With HSE06@PBE, we obtain for potassium hexafluoropalladate(IV) (K₂PdF₆) [Fm3̄m, no. 225] a calculated band gap of 4.4 eV.
With HSE06@PBE, we obtain for a free-standing 2D crystal of MoSeTe [P3̄m1, no. 164] (1 layer) a calculated band gap of 1.8 eV.
Calculations on a free-standing 2D crystal of orthorhombic stannous selenide [Pnma, no. 62] (1 layer) with DFT-LDA (remark: doubtful: the k-points may have missed a band edge, or a crossing of bands) yield a calculated band gap of 0.9 eV. Measurements on SnSe (alpha phase monolayer, staggered black-phosphorus type, Pnma) find a band gap of 2.12 eV (monolayer, film, 4.2 K, scanning tunneling spectroscopy).
Calculations on the (010) surface of Li2TaNbN4 [C2/m] (7.6 Å film) with PBE0@PBE yield a calculated band gap of 2.4 eV.
With revPBE, we obtain for HfNi₂Si₂(100) [I4/mmm, no. 139] (3.8 Å film) a calculated band gap of 0.0 eV.
With HSE06@PBE, we obtain for zinc-blende Si₀.₅Ge₀.₅(110) (11.8 Å film, hydrogen-capped) a calculated band gap of 1.6 eV. Experimentally, Si0.5Ge0.5 (alloy, amorphous) has an optical gap of 1.43 eV (film, hydrogenated a-Si,Ge:H, about 50 at.% Ge, magnetron sputtered, Tauc plot).
Calculations on a free-standing 2D crystal of SeTeW [P3̄m1, no. 164] (4 layers) with r2SCAN+D3(BJ) yield a calculated band gap of 0.8 eV.
With HSEsol, we obtain for BiSbSeTe2 [R3m] a calculated band gap of 0.2 eV.